Crystal  Symmetry  Case  experimental value  Theory  Remark  Result
silver metaphosphate (AgPO3)  R3m, No. 160  -  -  DFT (r2SCAN)  doubtful: it includes the strain energy of another functional's geometry  E_f -1.4 eV/atom
FeTaSe4  -  sheet  -  vdW-DF  -  density of states N(E) averaged over approximately EF ± 0.2 eV 0.284 states/eV per atom
ordered ScAl0.5Ga0.5O3  R3, No. 146  +2.4% isotropic strain within the (0001) plane  -  DFT (LDA)  -  conduction-band effective mass 0.59 m_e
ZnHfO3  R3c, No. 161  -  -  DFT-PBEsol  -  conduction-band effective mass 0.39 m_e
cubic perovskite SrNbO3  Pm-3m, No. 221  at the lattice parameters of BaNbO3  -  TPSS  -  density of states N(E) averaged over approximately EF ± 0.2 eV 0.257 states/eV per atom
D03 Fe3Ga  Fm-3m, No. 225  -  -  SevenNet-0 (machine-learned potential)  without LO-TO splitting  highest optical phonon frequency at Γ 227 cm-1
FeNi3B2  Fmm2, No. 42  -  -  DFT-PBEsol  -  magnetization M 0.3 μ_B/atom
ordered Cd0.25Zn0.75S0.25Se0.75  R3m, No. 160  +2% axial strain along [1-100] at fixed cross-section  -  DFT-PBEsol  -  calculated lowest direct band-gap energy E_dir 0.936 eV
MnAu  Pm-3m, No. 221  at the lattice parameters of MnZn  -  DFT-PBE  -  incompressibility 288 GPa
Ga6S7  P21/m  -  -  DFT-PBEsol  doubtful: the gap is so narrow that the bands may be crossed or inverted  calculated electronic band gap 0.1 eV
Al5C3N  P6_3/mmc, No. 194  ε_[0001] = +2%, uniaxial  -  MS2  -  conduction-band effective mass 0.35 m_e
TaMoO4  P21/c  -  -  DFT (r2SCAN)  doubtful: it includes the strain energy of another functional's geometry  E_f -2.4 eV/atom
ordered AlSe0.75S0.25  P3m1, No. 156  -  -  SevenNet-l3i5+D3(BJ) (machine-learned potential)  -  E_f -0.7 eV/atom
MnPtGe  P4_2/mmc, No. 131  -  -  DFT-PBEsol  -  E_f -0.2 eV/atom
ordered ZnSe0.5Te0.5  P-4m2, No. 115  ε_[110] = +2%, uniaxial  -  Stillinger-Weber (force field)  -  total energy per atom referenced to zero strain 2.086 meV/atom; uniaxial stress (+ tensile, − compressive) 1.320 GPa
Y6ScInN8  P2/m  +1% biaxial strain in the (001) plane, other dimensions held  -  DFT-PBE  -  avg. NN distance rNN 2.411 Å; smallest first-neighbour distance of nitrogen 2.357 Å; maximum distance from N to its first-shell neighbors 2.476 Å
GaAlSb2  Cm  -  -  DFT-PBE  -  orientationally averaged effective hole mass (harmonic average) 0.113 m_e
copper(II) selenide (CuSe)  P4/nmm, No. 129  -  -  rev-vdW-DF2  -  density of states N(E) averaged over approximately EF ± 0.2 eV 0.698 states/eV per atom; average Fermi velocity 4.433 10⁵ m/s
zinc-blende GaAs  F-43m  +4.5% shear strain between [110] and [001]  -  Tersoff (force field)  -  lowest zone-center optical phonon frequency (negative if imaginary) 347.1 cm-1
GaInN2  P3m1  -  In0.5Ga0.5N (alloy, wurtzite, P63mc): band gap 1.75 eV (film, 295 K, optical absorption)  DFT-PBEsol  -  calculated electronic band gap 0.2 eV
ceria (CeO2)  Fm-3m  -2% biaxial strain in the (111) plane  unstrained CeO2 (Fm-3m): band gap 3.2 eV (bulk)  r²SCAN0  -  calculated electronic band gap 4.7 eV
ordered NaTa0.5Nb0.5O3  R3, No. 146  -  -  TPSS  -  conduction-band effective mass 0.73 m_e
AuCu9Ga2  P3m1, No. 156  -1.6% isotropic strain within the (0001) plane  -  DFT-PBE  -  cell volume per atom 13 A^3/atom
ZnTiIr2  Fm-3m, No. 225  -2.4% isotropic strain within the (111) plane  -  DFT-PBE  -  a-axis length 6.068 Å; density ρ 14.81 g/cm^3; avg. NN distance rNN 2.602 Å; smallest first-neighbour distance of titanium 2.601 Å; maximum distance from Ti to its first-shell neighbors 2.704 Å; strain perpendicular to the (111) plane 1.857 %
Ag6InSn  P4/mmm, No. 123  -  -  DFT (LDA)  doubtful  density of states N(E) averaged over approximately EF ± 0.2 eV 0.347 states/eV per atom
Nb5Si3  P63/mcm  -  -  DFT-PBE  doubtful: the average over energy may be far from the value at the Fermi level itself, and can even change the other way  density of states N(E) averaged over approximately EF ± 0.4 eV 0.702 states/eV per atom
TaMo3C4  Pm-3m, No. 221  -  -  DFT (r2SCAN)  -  incompressibility 346 GPa
InCrO3  R3c, No. 161  -  InCrO3 (Pnma): ordered moment 2.5 μB (for Cr, at 1.5 K, by neutron diffraction, on a polycrystal)  DFT-PBE  -  highest spin moment of any atom 2.705 Bohr magnetons; orientationally averaged effective hole mass (harmonic average) 3.167 m_e
MoCrSe6  Fm-3m, No. 225  at the lattice parameters of MoCrS6  -  DFT-PBE  -  avg. NN distance rNN 2.259 Å; average nearest-neighbor distance at the 2-coordinate Se site 2.295 Å
La2ScAlO6  P4/mmm, No. 123  -  -  DFT-PBEsol  -  cell volume per atom 12 A^3/atom
Co2RuAl  Fm-3m, No. 225  -  -  PET-OMat-S (machine-learned potential)  without LO-TO splitting  highest optical phonon frequency at Γ 306 cm-1
Cr2HfCN2  I4/mmm, No. 139  -  -  SCAN  not the ground state  magnetization M 1.0 μ_B/atom